Computed values

GGA-PBEsol predicts that Mo2O6TiV (R3) (remark: doubtful) has a cell volume per atom of 10.2 Å³/atom.
r2SCAN meta-GGA predicts that MoNi3 (P6_3/mmc) has a ρ_calc of 9.750 g cm⁻³, an average nearest-neighbor distance ⟨dNN⟩ of 2.512 angstrom, a lattice parameter along the a axis of 5.028 angstrom, a c of 4.232 angstrom and a minimum distance from Mo to any other atom of 2.514 angstrom.
r2SCAN meta-GGA predicts that CsCl-type FeRh has a magnetization M of 2.20 Bohr magnetons per atom. In experiments on it, the saturation moment per atom is 1.85 μB (CsCl-type, polycrystal, 52.0 at.% Rh; high-temperature ferromagnetic phase, extrapolated to 0 K, magnetization).
EAM (force field) gives Co3CuMo3 (R3m) (at 8 GPa) a cell volume per atom of 13.1 Å³/atom.
r2SCAN meta-GGA predicts that Ca3SiO (Pnma) has a cell volume per atom of 20.9 Å³/atom. In the lab, Ca3SiO (Pnma) shows a volume of 20.98 Å³/atom (diffraction).
GGA-PBEsol gives ZrTiPt2Si2 (P-4m2) a lowest optical-branch frequency at the BZ center (negative for an imaginary mode) of 104.8 cm⁻¹.
rMS-RPBEl gives O3SrTa (Pm-3m) (in the SrVO3 lattice) an electronic DOS in a window of about ±0.2 eV centered on the Fermi energy of 0.189 states/eV per atom.
r2SCAN+rVV10 gives Mo2SnS6 (P-3m1) a heat of formation of -0.61 eV atom⁻¹.
r2SCAN meta-GGA predicts that AuCu5Sn2 (Amm2) ((001) biaxial strain, ε = -2.25%) has a calculated energy band gap of 0.00 eV.
r2SCAN+D3(BJ) gives Br6C18 (Fdd2) a cell volume per atom of 19.3 Å³/atom. Measurements on it find a volume of 19.28 Å³/atom (150 K, diffraction).
rigid-ion Morse (force field) gives BaMg2O7Si2 (C2/c) ((001) biaxial strain, ε = +1.5%) a strain-induced change in total energy of 1.665 meV/atom and a mean in-plane stress σ∥ (positive = tensile) of 1.297 GPa.
DFT-LDA gives CFSr (C2/m) a GH of 26.95 GPa, an aggregate Young's modulus Y (VRH) of 71.69 GPa, a ν (Hill average) of 0.330, a polycrystalline longitudinal sound velocity of 5.170 km s⁻¹ and an aggregate shear-wave velocity VS of 2.605 km s⁻¹.